Calculated properties

formula  symmetry  observed  functional  cell volume per atom [Å³/atom]
K3Ag3As2 (potassium silver arsenide)  R-3m  volume = 27.64 Å³/atom (diffraction)  DFT (r2SCAN)  28